DFT results

- Mo2O8Zr, Nb(Mo) defect in a sheet, Nb doping level: 25%: DFT (PBEsol) total spin magnetic moment of the cell 1 μB
- ordered NaBr0.5Cl0.5 (P4/mmm, tetragonal), (110) slab, film thickness 11.5 Å: PBE+D3 electron affinity 2.06 eV
- AsGa3P2 (I-4m2, tetragonal), V(Ga) (q = 0) defect (next to 4 P), 30-site supercell: DFT (PBEsol) maximum spin magnetic moment on a single atom 0.068 μB
- BiIn2 (P-6m2, hexagonal), (11-20) slab, film thickness 13.6 Å: DFT (PBE) average DOS within approximately ±0.2 eV of the Fermi level 0.513 states/eV per atom
- ordered GaP0.2As0.4Sb0.4 (Imm2, orthorhombic), (100) slab, film thickness 8.3 Å: DFT (PBE) calculated VBM–CBM gap 0.94 eV
- Ag, (111) thin film, approximately 12 Å thick, with Al on the outermost Ag sites: revPBE work function Φ 4.19 eV
- S (C2): GW (G0W0@PBEsol) calculated VBM–CBM gap 2.96 eV [experimental value: S (native sulfur, Fddd): band gap 2.6 eV (approximate)]
- InLiO2 (R-3m, rhombohedral), As(O) defect, 1 in every 14 substituted: DFT (PBEsol) total spin magnetic moment of the cell 1 μB, maximum spin magnetic moment on a single atom 0.265 μB
- Ge7Si4Sn3 (Cm, monoclinic): MACE-MPA-0 (machine-learned potential) Voigt–Reuss–Hill shear modulus 28.39 GPa, Hill-averaged Young's modulus 73.81 GPa
- Li3AgPCl (R3m), (11-20) surface, 10.6 Å film: DFT (PBEsol) E_vac − E_VBM 4.43 eV
- Pt2Se6Sn (P-3m1, trigonal), Sb(Se) defect (site 2 of 3), Sb doping level: 4.17%: optB88-vdW average DOS within approximately ±0.4 eV of the Fermi level 0.222 states/eV per atom
- Fe3Y (R-3m, rhombohedral): DFT (PBEsol) unit-cell parameter a 4.982 Å, cell parameter along the c axis 23.82 Å [experimental value: a = 5.133, c = 24.6 Å (PuNi3 type)]
- ordered As2Se1.5S1.5, 2D slab: DFT-LDA (remark: doubtful: it relaxed to a cell whose proportions differ from the given one's by over 8%) E_vac − E_VBM 5.31 eV
- CaHfO6RuSr (I-4, tetragonal): PBE+rVV10L volume per atom 12.6 Å3/atom
- TiCoCuAl (P4mm), (110) surface, 9.9 Å film: DFT (PBE) (remark: doubtful: it includes the strain energy of another functional's geometry) surface energy per unit area 1.61 J/m^2
- Cd3SSeTe (P3m1, trigonal): SevenNet-0 (machine-learned potential) bulk modulus K 41 GPa
- CaCd2P2 (P-3m1): SevenNet-l3i5 (machine-learned potential) volume per atom 22.9 Å3/atom [experimental value: volume 22.28 Å³/atom (diffraction)]
- rock-salt SrO (Fm-3m), (001) surface, 7.8 Å film: HSE06@PBE calculated VBM–CBM gap 3.73 eV [experimental value: bulk SrO (Fm-3m): band gap 6.0 eV]
- Al5P3As2 (Imm2), (100) surface, 7.9 Å film: PBE+D3 (remark: doubtful: it includes the strain energy of another functional's geometry) surface energy per unit area 1.01 J/m^2
- LaSc3 (Pm-3m, cubic): MACE-MPA-0 (machine-learned potential) volume per atom 27.7 Å3/atom
- ordered Mg0.2Zn0.8S (R3m, rhombohedral): DFT-LDA CBM effective mass 0.17 m0
- TaNbC2 (P3m1): LAK average DOS within approximately ±0.4 eV of the Fermi level 0.717 states/eV per atom
- Ni2Si2Y (I4/mmm, tetragonal): DFT (PBE) ΔE_f -0.86 eV atom⁻¹
- ordered In0.25Ga0.25Al0.5N (Cm, monoclinic), (010) slab, film thickness 4.8 Å: DFT (PBEsol) electron affinity 4.25 eV